At the GGA-PBEsol level, L12 FeNi3 (Pm-3m, cubic) (biaxial ε∥ = +2.4%, (110) plane) shows a density of 8.793 g/cm³, a mean distance to the nearest neighbour of 2.430 Å, a shortest distance from Fe to its first shell of neighbours of 2.430 Å, a longest distance from Fe to its first shell of neighbours of 2.525 Å and a strain normal to the (110) plane of -1.449 %.
According to GGA-PBEsol, Hf2TiGeO8 (P2/m) has a density of 7.527 g/cm³, a mean distance to the nearest neighbour of 1.957 Å, a lattice constant a of 4.665 Å, a lattice constant b of 3.069 Å, a lattice constant c of 9.333 Å and a β of the conventional cell of 90.86 °.
According to GGA-PBE, Ga2PbTe4 (I-4m2, tetragonal) has a density of 6.451 g/cm³, a mean distance to the nearest neighbour of 2.791 Å, a lattice constant a of 6.133 Å, a lattice constant c of 11.73 Å and a mean distance from the Ga site to its 6 nearest neighbours of 2.963 Å.
At the GGA-PBEsol level, Co3PtSi8 (Pmmm, orthorhombic) shows a density of 6.228 g/cm³, a mean distance to the nearest neighbour of 2.313 Å, a lattice constant a of 3.798 Å, a lattice constant b of 5.530 Å, a lattice constant c of 7.574 Å and a mean distance from the Pt site to its 8 nearest neighbours of 2.461 Å.
At the GGA-PBEsol level, Si8TaW3 (Immm, orthorhombic) shows a density of 9.725 g/cm³, a mean distance to the nearest neighbour of 2.620 Å, a lattice constant a of 4.548 Å, a lattice constant b of 7.898 Å, a lattice constant c of 9.099 Å and a mean distance from the Ta site to its 10 nearest neighbours of 2.633 Å.
According to GGA-PBE, Pt2LaZn (P4/mmm) has a density of 12.57 g/cm³, a mean distance to the nearest neighbour of 2.845 Å, a lattice constant a of 3.433 Å, a lattice constant c of 6.664 Å and a mean distance from the La site to its 12 nearest neighbours of 3.210 Å.
At the GGA-PBEsol level, Cr2O3 (R-3c) (remark: not the ground state) shows a density of 5.258 g/cm³, a mean distance to the nearest neighbour of 1.958 Å, a lattice constant a of 4.977 Å, a lattice constant c of 13.43 Å and a mean distance from the Cr site to its 6 nearest neighbours of 1.987 Å. Measurements on Cr2O3 (R-3c) find a density of 5.2 g/cm³ (hexagonal) and a = 4.957, c = 13.592 Å (diffraction).
At the GGA-PBE level, Mg2O6SiZr (R3, rhombohedral) shows a density of 4.282 g/cm³, a mean distance to the nearest neighbour of 1.895 Å, a lattice constant a of 5.113 Å, a lattice constant c of 13.56 Å and a mean distance from the Zr site to its 6 nearest neighbours of 2.125 Å.
According to GGA-PBE, MoO2 (molybdenum dioxide) (Pbcn, orthorhombic) (at 5 GPa) has a density of 6.573 g/cm³, a mean distance to the nearest neighbour of 1.994 Å and a shortest distance from Mo to another atom of 1.994 Å. In experiments on MoO2 (P21/c) at ambient pressure, the density is 6.534 g/cm³.
According to GGA-PBEsol, Cu3Mg2CdSb4 (P-42m) has a density of 5.816 g/cm³, a mean distance to the nearest neighbour of 2.667 Å, a lattice constant a of 6.062 Å, a lattice constant c of 6.517 Å and a mean distance from the Sb site to its 6 nearest neighbours of 2.729 Å.
At the GGA-PBEsol level, ordered Hf0.2Zr0.8S2 (I4/m, tetragonal) shows a density of 4.864 g/cm³, a mean distance to the nearest neighbour of 2.664 Å, a lattice constant a of 9.771 Å, a lattice constant c of 6.179 Å and a mean distance from the S site to its 4 nearest neighbours of 2.676 Å.
According to r²SCAN, CoCu7In4 (P-3m1) has a density of 9.157 g/cm³, a mean distance to the nearest neighbour of 2.623 Å, a lattice constant a of 4.305 Å, a lattice constant c of 10.88 Å and a mean distance from the Co site to its 8 nearest neighbours of 2.675 Å.
According to GGA-PBEsol, Hf2O8SiW (Pm, monoclinic) has a density of 8.818 g/cm³, a mean distance to the nearest neighbour of 1.924 Å, a lattice constant a of 4.691 Å, a lattice constant b of 2.983 Å, a lattice constant c of 9.378 Å and a β of the conventional cell of 90.02 °.
According to GGA-PBEsol, Pd (palladium) (R-3m, rhombohedral) has a density of 12.13 g/cm³, a mean distance to the nearest neighbour of 2.728 Å, a lattice constant a of 2.728 Å, a lattice constant c of 20.34 Å and a mean distance from the Pd site to its 12 nearest neighbours of 2.742 Å. Experimentally, Pd (Fm-3m) has a density of 12.02 g/cm³ (at STP).
At the GGA-PBEsol level, PbSiSn (P3m1, trigonal) shows a density of 6.283 g/cm³, a mean distance to the nearest neighbour of 2.687 Å, a lattice constant a of 4.391 Å, a lattice constant c of 11.21 Å and a mean distance from the Pb site to its 4 nearest neighbours of 2.817 Å.
According to GGA-PBEsol, CNb2Si (R-3m, rhombohedral) has a density of 6.749 g/cm³, a mean distance to the nearest neighbour of 2.312 Å, a lattice constant a of 3.141 Å, a lattice constant c of 19.52 Å and a mean distance from the Nb site to its 3 nearest neighbours of 2.165 Å.
At the GGA-PBEsol level, Cs2S3 (dicesium trisulfide) (Cmc2_1, orthorhombic) shows a density of 3.629 g/cm³, a mean distance to the nearest neighbour of 2.603 Å, a lattice constant a of 7.568 Å, a lattice constant b of 11.00 Å, a lattice constant c of 7.959 Å and a mean distance from the S site to its first shell of neighbours of 2.083 Å. In experiments on Cs2S3 (Cmc21), the density is 3.47 g/cm³ and a = 7.712, b = 10.939, c = 8.111 Å (diffraction, on the paper's own axes).
According to GGA-PBE, AsGa3P2 (P3m1, trigonal) has a density of 4.400 g/cm³, a mean distance to the nearest neighbour of 2.398 Å, a lattice constant a of 3.949 Å, a lattice constant c of 9.673 Å and a mean distance from the Ga site to its 4 nearest neighbours of 2.418 Å.
According to GGA-PBEsol, AlCuRh (Pmmm, orthorhombic) has a density of 6.878 g/cm³, a mean distance to the nearest neighbour of 2.423 Å, a lattice constant a of 2.687 Å, a lattice constant b of 4.150 Å, a lattice constant c of 12.56 Å and a mean distance from the Rh site to its 10 nearest neighbours of 2.635 Å.
According to GGA-PBEsol, PbSrZr2O6 (P4/mmm) has a density of 6.719 g/cm³, a mean distance to the nearest neighbour of 2.236 Å, a lattice constant a of 4.137 Å, a lattice constant c of 8.279 Å and a mean distance from the Pb site to its 12 nearest neighbours of 2.950 Å.
According to GGA-PBE, Ge2HfNb (R-3m, rhombohedral) has a density of 9.082 g/cm³, a mean distance to the nearest neighbour of 2.656 Å, a lattice constant a of 3.753 Å, a lattice constant c of 18.74 Å and a mean distance from the Nb site to its 6 nearest neighbours of 2.640 Å.
According to GGA-PBEsol, Al2GaP3 (Cc, monoclinic) has a density of 2.946 g/cm³, a mean distance to the nearest neighbour of 2.362 Å, a lattice constant a of 6.688 Å, a lattice constant b of 11.58 Å, a lattice constant c of 6.687 Å and a β of the conventional cell of 109.5 °.
At the PBE+D3(BJ) level, BiSbSeTe2 (R3m, rhombohedral) shows a density of 7.193 g/cm³, a mean distance to the nearest neighbour of 3.018 Å, a lattice constant a of 4.243 Å, a lattice constant c of 29.54 Å and a mean distance from the Bi site to its 6 nearest neighbours of 3.058 Å.
According to GGA-PBE, GePd2 (P6_3/mmc, hexagonal) has a density of 10.31 g/cm³, a mean distance to the nearest neighbour of 2.611 Å, a lattice constant a of 4.323 Å, a lattice constant c of 5.682 Å and a mean distance from the Pd site to its first shell of neighbours of 2.822 Å. Experimentally, GePd2 (Fe2P type, P-62m) has a density of 10.69 g/cm³ (X-ray density).